BiGaO₆Te (P312) | PBE0 | computed band gap 4.37 eV [measured: band gap = 3.49 eV (298 K, UV-vis diffuse reflectance)]
Tc₂WZr (Fm3̄m) | DFT (r2SCAN) | r.m.s. velocity on the Fermi surface 6.33 10⁵ m/s | Drude plasma frequency for E ∥ a 4.18 eV | ħω_p,b 4.18 eV | intraband plasma frequency for c-axis polarisation 4.18 eV
Al₂Au₃Cu₄ (P1̄) | r2SCAN, from the Fermi surface | mean free-carrier plasma frequency ω_pl 6.93 eV
KInTe2 (I4/mcm), (100) surface | r2SCAN+rVV10 | E_vac − E_VBM 5.63 eV
AsHS₂ (Cc) | DFT (r2SCAN) | formation energy -0.16 eV/atom
Rb3Au3Sb2 (R-3m) | hybrid DFT (HSE06) | computed direct band gap 1.69 eV
ErFe₆Ga₆ (Immm) | DFT (r2SCAN) | G 73 GPa | E 184 GPa
Ba3Fe2O5 (Immm) | r2SCAN+U | net magnetic moment μ 0.00 μ_B/atom
Ti3Tc (Immm) | DFT (r2SCAN) | energy width of the hyperbolic regime 0.00 eV | CIELAB chroma C*_ab 2 | L* value 77.5 | a* (redness/greenness) 1 | CIELAB yellow-blue coordinate b* -2 | lowest plasma energy E_p over electric-field directions 3.56 eV
Bi₂S₂Se (Pnma), temperature: 600, bands: hse06, carriers: electrons, doping: 19 | phonons at Γ and the response to a field (r2SCAN+rVV10) | low-frequency dielectric constant used as input to AMSET 62.0 | effective polar optical phonon energy 23 meV
double perovskite Ba₂MgMoO₆ | r2SCAN+rVV10 | B_0 139 GPa
CdSb₂ (I4₁22) | r2SCAN+rVV10 | G 16 GPa | E 42 GPa
Li2Ni7Ga3 (Fmmm) | r2SCAN with the coupling to phonons | linear specific heat coefficient at the r2SCAN level 13.23 mJ/(mol K²)
GeS₄Zn₂ (I4̄) | hybrid DFT (HSE06) | smallest HSE06 direct gap between the first and second conduction bands near the band edge (up to 5 eV) 0.78 eV
orthorhombic germanium selenide(100) surface | r2SCAN+rVV10 | surface energy per unit area 0.25 J/m^2
CsCuSe2 (P21/c), (10-2) surface | DFT (r2SCAN) | surface energy per unit area 0.17 J/m^2
K2NaGaAs2 (Ibam) | DFT (r2SCAN) | computed band gap 1.41 eV
Pb2SeS (R-3m), temperature: 900, bands: hse06, doping: 19 | Boltzmann transport at a constant relaxation time (r2SCAN's bands fitted to HSE06's, with spin-orbit coupling) | S (n_e = 10¹⁹ cm⁻³, T = 900 K, constant τ) -202 μV K⁻¹ | conductivity effective mass m*_c for 10¹⁹ cm⁻³ n-type doping at 900 K 0.15 m₀ | complexity factor at 900 K under 10¹⁹ cm⁻³ electron doping 3.0 | power factor S²σ at optimal electron doping at 900 K for a relaxation time of 10 fs 36.1 μW/(cm K²) | doping-optimised n-type power factor along the most favourable axis at 900 K for a 10 fs scattering time 36.3 μW/(cm K²) | n-type PF_best/PF_worst at 900 K and the optimal doping for the best axis 1.0
HfRu6P4 (P-6m2) | r2SCAN, from the Fermi surface | mean free-carrier plasma frequency ω_pl 2.86 eV
CdCu₂PbSTe₃ (Cm) | r2SCAN+rVV10, harmonic | frequency of the lowest-lying optic mode at the Brillouin-zone centre (r²SCAN, imaginary taken as negative) 43 cm⁻¹ | highest Γ-point phonon frequency without LO-TO splitting (r2SCAN) 275 cm⁻¹ | min. cell-doubling phonon freq. (r2SCAN, imaginary as negative) 24 cm⁻¹ | softest unstable phonon frequency calculated with the r2SCAN functional (negative, or 0 if there is none) 0 cm⁻¹ | phonon cutoff frequency from r2SCAN 283 cm⁻¹ | mean vibrational frequency from the r²SCAN functional 123 cm⁻¹
cubic potassium perchlorate | DFT (r2SCAN) | net magnetic moment μ 0.00 μ_B/atom
F₇PaRb₂ (C2/c) | r2SCAN+rVV10 | highest zone-centre vibrational wavenumber excluding the longitudinal-optical (LO) shift 547 cm⁻¹ | scattering efficiency S of the strongest band at Raman shifts from 120 to 400 cm⁻¹ 12.2 10⁻⁹ per cm and steradian | fraction of the full spectrum's integrated Raman intensity due to the strongest line from 120 to 400 cm⁻¹ 7 % | total Raman scattering efficiency in the 120–400 cm⁻¹ range (excluding LO modes) 74.1 10⁻⁹ per cm and steradian
O₈Rb₂W (R3̄c) | r2SCANh | ε_s 6.5
PRbSe₃ (P3₁21) | strained cells' stresses (r2SCAN+rVV10) | AMSET input longitudinal modulus 28 GPa
MgO₄Te (P2/c) | DFT (r2SCAN) | B_0 141 GPa
BaMgP₂Sr (Cmc2₁) | r2SCAN+rVV10 | computed band gap 1.31 eV
Cd₂H₂O₃ (P3̄m1) | r2SCAN+D4 | net magnetic moment μ 0.00 μ_B/atom
orthorhombic LaYO3 (Pnma) | r2SCANh | computed band gap 6.03 eV
BaMg₃Zn₂ (P6/mmm) | DFT (r2SCAN) | computed band gap 0.00 eV
AgAlTe2 (I-42d) | an optimally tuned hybrid with spin-orbit coupling | computed band gap 2.32 eV [measured: band gap = 2.2 eV (chalcopyrite)]
4H-silicon carbide | r2SCAN with the gap of HSE06, with independent particles | film k at 248 nm 0.04 | 248 nm refractive index (RI) of the film 3.15
O₁₃Sc₂Zr₅(0001) surface (R3) | DFT (r2SCAN) | surface energy per unit area 1.10 J/m^2